| Formula | Space group | System | Functional | Remark | Cell volume per atom [Å^3/atom] | experimental value |
|---|---|---|---|---|---|---|
| trigonal SnVMoS$_{6}$ | P3m1, no. 156 | P = 3 GPa | r²SCAN+rVV10 | - | 18.3 | - |
| rhombohedral Au$_{2}$AgIn$_{2}$Sn | R3m, no. 160 | -1.2% equibiaxial strain in (0001) | DFT-r2SCAN | - | 22.9 | - |
| orthorhombic MnNi$_{5}$Ga$_{6}$ | Immm, no. 71 | -1% equibiaxial strain in (001) | DFT-r2SCAN | not the ground state; doubtful: it relaxed to a cell whose proportions differ from the given one's by over 8% | 12.2 | - |
| rhombohedral Sc$_{3}$Ti$_{2}$N$_{4}$ | R$\bar{3}$m, no. 166 | - | DFT-PBEsol | - | 11.5 | - |
| scheelite-type NaO$_{4}$I | - | +1% equibiaxial strain in (001) | DFT (LDA) | - | 13.2 | unstrained NaO4I (I41/a): volume = 14.18 Å³/atom (diffraction) |
| trigonal In$_{3}$N$_{2}$Sb | P31m, no. 157 | uniaxially strained by -1% along [0001] | DFT-PBEsol | - | 20.6 | - |
| monoclinic RbKSe$_{5}$ | Cm, no. 8 | - | DFT-r2SCAN | - | 30.5 | - |
| tetragonal Sn$_{5}$SSe$_{3}$Te | I4mm, no. 107 | uniaxially strained by -1% along [001] | SOGGA11 | - | 25.9 | - |
| rhombohedral Nb$_{4}$Mo$_{2}$Co$_{7}$ | R3m, no. 160 | +1.2% equibiaxial strain in (0001) | DFT-PBEsol | - | 13.1 | - |
| InGa3Al4As8 | R3m | - | DFT-PBEsol | - | 23.5 | - |
| monoclinic Al$_{2}$TaNbO$_{8}$ | Cm, no. 8 | -2% equibiaxial strain in (100) | DFT-r2SCAN | - | 11.5 | - |
| monoclinic Ti$_{3}$Te$_{4}$ | C2/m, no. 12 | P = 3 GPa | GAM | - | 23.2 | - |